Calculated properties

- In (space group I4/mmm), +1% uniaxial strain along [100]: DFT-PBE volume 27.5 Å³ per atom [experiment: unstrained In (I4/mmm): volume = 26.14 Å³/atom (diffraction)]